InS (P-6m2) by PET-OMAD-S+D3(BJ) (machine-learned potential) → volume per atom 25 Å^3/atom [experiment: InS (Pnnm): volume = 23.29 Å³/atom (diffraction)]
Sc3In5BAl3N12 (P31m) by PET-OMat-S (machine-learned potential) → volume per atom 13 Å^3/atom
Cu2InAlO4 (P-3m1) by DFT-PBE → volume per atom 12 Å^3/atom
Ga3P2Sb (Imm2) by MACE-MPA-0+D3(BJ) (machine-learned potential) → volume per atom 23 Å^3/atom